When In3PAs2 in I-4m2 is calculated with DFT-PBEsol, the cell volume per atom is 27 Å³ per atom.
We ran rev-vdW-DF2 on GeS₂Se₄Sn₂ in P3m1 (remark: doubtful: the gap is so narrow that the bands may be crossed or inverted) and found that its calculated E_g is 0.0 eV.
We ran DFT-PBE on Br₆Cs₂InLi in Fm-3m (remark: without LO-TO splitting) and found that its ω_max(Γ) is 182 cm^-1.
We ran HSEsol on a nanosheet of P₂Se₃ and found that its IP is 6.0 eV.
When ordered AlP₀.₂₅As₀.₇₅ in R3m is calculated with MACE-MPA-0 (machine-learned potential), the lowest optical phonon frequency at Γ (imaginary shown as negative) is 63.44 cm^-1.
We ran DFT-PBEsol on Heusler AlFe₂Mn (remark: not the ground state) and found that its Fermi-surface average of v_F is 1.189 10⁵ m/s and its maximum local spin moment is 2.191 μ_B.
When B2 AgCl is calculated with rSCAN (remark: doubtful: it includes the strain energy of another functional's geometry), the E − E_rocksalt is 123.5 meV per atom.
We ran PET-MAD-S 1.6 (machine-learned potential) on Ti₂W₃ in C2/m and found that its G_Hill is 70.09 GPa and its VRH Young's modulus is 187.4 GPa.
We ran PBE+D2 on CdCl₂ in P-4m2 and found that its relative permittivity ε_r (electronic contribution, averaged over directions) is 3.214, its orientationally averaged refractive index in the long-wavelength limit is 1.793 and its birefringence (n_e − n_o) is -0.070. In the lab, CdCl2 (R-3m) shows a refractive index of 1.714 (at 589 nm, least principal value).
We ran DFT-PBE on As₄IKO₆ in P6/mmm ((0001) biaxial strain, ε = +1%) and found that its cell volume per atom is 20 Å³ per atom. When unstrained As4IKO6 (P6/mmm) is measured, the volume is 18.45 Å³/atom (diffraction).
We ran GLLB-SC on CO₈Si₃ in C2 ((001) biaxial strain, ε = +1.5%) and found that its directional harmonic mean hole mass ⟨1/m_h*⟩⁻¹ is 2.716 m_0.
When Ag₂PSe in R-3m is calculated with DFT-PBEsol, the density of electronic states g(E) within roughly 0.2 eV on either side of the Fermi level is 0.501 states/eV per atom and the Fermi-surface average of v_F is 7.242 10⁵ m/s.
When ClF₂Rb in R-3m is calculated with PET-MAD-S 1.6 (machine-learned potential), the G_Hill is 12.53 GPa, the VRH Young's modulus is 32.23 GPa, the elastic constant C11 is 33.92 GPa, the elastic constant C12 is 16.07 GPa, the elastic constant C13 is 16.20 GPa and the elastic constant C33 is 72.26 GPa.
We ran r2SCAN+D3(BJ) on a nanosheet of CdI₂ and found that its IP is 6.6 eV.
We ran RPBE on rock-salt InN in Fm-3m (remark: doubtful) and found that its density of electronic states g(E) within roughly 0.2 eV on either side of the Fermi level is 0.025 states/eV per atom.
We ran DFT (LDA) on Ba₃O₇Zr₂ in I4/mmm (remark: doubtful: it includes the strain energy of another functional's geometry) and found that its E_form is -3.6 eV per atom.
When TiVO3 in R3c (-1.6% biaxial strain in the (11-20) plane) is calculated with DFT-PBE, the cell volume per atom is 10 Å³ per atom.
We ran MACE-MPA-0 (machine-learned potential) on MnMo₃P₄ in P-6m2 and found that its cell volume per atom is 14 Å³ per atom.
We ran PET-OMat-S+D3(BJ) (machine-learned potential) on BeGa₂O₄ in P2₁/m (+3.6% biaxial strain parallel to (001), zero out-of-plane strain) (remark: without LO-TO splitting) and found that its ω_max(Γ) is 773 cm^-1.
We ran DFT-PBEsol on ordered Ba₀.₅Ca₀.₅H₂ in Pmn2₁ (in the unit cell of SrCaH₄) and found that its nearest-neighbor distance averaged over all atoms is 2.300 Å and its average nearest-neighbor distance at the 9-coordinate Ba site is 2.567 Å.
When ordered W₀.₅Mo₀.₅N in Pmm2 ([001], [100] shear strain component = +1.5%) is calculated with DFT (LDA), the density of electronic states g(E) within roughly 0.2 eV on either side of the Fermi level is 0.517 states/eV per atom.
We ran DFT-r2SCAN on HfO₈Ti₂Zr in Cm ([010] axis strained uniaxially by -3%) and found that its maximum distance from Ti to its first-shell neighbors is 2.052 Å and its mean transverse normal strain is 0.778 %.
When M-type LuO₄Ta is calculated with DFT-PBE (remark: doubtful: it includes the strain energy of another functional's geometry), the E_form is -3.2 eV per atom.
We ran DFT-PBE on elpasolite BiCs₂F₆Na in Fm-3m and found that its ρ is 4.988 g cm⁻³, its nearest-neighbor distance averaged over all atoms is 2.502 Å, its a-axis length is 9.340 Å and its average nearest-neighbor distance at the 6-coordinate Bi site is 2.290 Å. Measurements on BiCs2F6Na (Fm-3m) find a = 9.19 Å (diffraction).
When AlGaSe₄Zn in I-4 (external pressure of 0.5 GPa) is calculated with DFT-PBEsol, the static ε_r is 10.
When Ga₂In₂SSe₃ in P3m1 ([11-20] axis strained uniaxially by -2%) is calculated with PBE+D3(BJ), the a-axis length is 3.843 Å, the c-axis length is 16.36 Å, the ρ is 5.129 g cm⁻³, the nearest-neighbor distance averaged over all atoms is 2.530 Å, the shortest S nearest-neighbour distance is 2.406 Å and the maximum distance from S to its first-shell neighbors is 2.432 Å.
When a nanosheet of BiSSbTe₂ is calculated with MACE-MPA-0 (machine-learned potential) (remark: without LO-TO splitting), the ω_max(Γ) is 221 cm^-1.
We ran DFT-HSE06 on O₂Ti(B) and found that its calculated minimum direct energy gap is 4.403 eV. In the lab, TiO2 (anatase, I41/amd) shows a smallest direct gap of 3.5 eV.
We ran DFT (LDA) on Zn7S6Se in Imm2 and found that its directional harmonic mean hole mass ⟨1/m_h*⟩⁻¹ is 0.413 m_0.
We ran SevenNet-0 (machine-learned potential) on Nb₂O₁₀SbV in Pm and found that its lowest optical phonon frequency at Γ (imaginary shown as negative) is -525.9 cm^-1.
We ran MACE-MPA-0 (machine-learned potential) on Zr2CP in P4/mmm and found that its cell volume per atom is 16 Å³ per atom.
We ran PET-OMat-S (machine-learned potential) on Cr₇N₈W in P3m1 (remark: without LO-TO splitting) and found that its ω_max(Γ) is 711 cm^-1.